Simulation summary

With GW (G0W0 from r2SCAN), we obtain for orthorhombic magnesium selenate [Cmcm] (start: r²SCAN) a theoretical bandgap of 7.05 eV.

Calculations on alpha-calcium pentafluoroaluminate [C2/c] with HSEsol yield a theoretical bandgap of 9.63 eV.

Calculations on double perovskite Sr2ScSbO6 [P2_1/c] (start: r²SCAN) with GW (G0W0 from r2SCAN) yield a theoretical bandgap of 6.56 eV.

With HSE06, we obtain for monoclinic CoMoC2O4N2H8 [P2_1/c] a theoretical bandgap of 3.83 eV.

With r2SCAN, we obtain for orthorhombic Sr4Cu2O7 [Cmmm] a theoretical bandgap of 0.68 eV.

With r2SCAN, we obtain for orthorhombic CeIrCu [Imma] a theoretical bandgap of 0.00 eV.

Calculations on Y3AlSe6 [Cmc21] with DD-r2SCANH with spin-orbit coupling yield a theoretical bandgap of 2.99 eV.

With HSE06, we obtain for trigonal Ba6PtTi5O18 [P3m1] a theoretical bandgap of 3.63 eV.

Calculations on rhombohedral SbSiTe3 [R-3] with HSE06 yield a theoretical bandgap of 1.06 eV. Measurements on it find a band gap of 0.6 eV (powder, optical absorption edge).

With HSE06, we obtain for hexagonal cadmium(II) telluride [P6_422] a theoretical bandgap of 0.92 eV. As measured, CdTe (zinc blende, F-43m) has a band gap of 1.5 eV.

With HSE06, we obtain for monoclinic PtCr2O8 [C2/m] a theoretical bandgap of 2.11 eV.

Calculations on orthorhombic PbGeS2 [Pmc2_1] with optB86b-vdW yield a theoretical bandgap of 1.07 eV.

With TASK, we obtain for AgCuAl2Te4 [I-4] a theoretical bandgap of 2.34 eV.

With r2SCANh, we obtain for spinel titanium(IV) sulfide a theoretical bandgap of 0.27 eV. In experiments on TiS2 (P-3m1), the band gap is 0.3 eV (give or take 0.1, an indirect gap, at an unstated temperature, by angle-resolved photoemission, on a nearly stoichiometric sample).

Calculations on monoclinic CuMg2InSe4 [Cm] with HSE06 yield a theoretical bandgap of 1.03 eV.

Calculations on ZB indium(III) phosphide with HSE06 yield a theoretical bandgap of 1.35 eV. In the lab, it shows a band gap of 1.3 eV (300 K).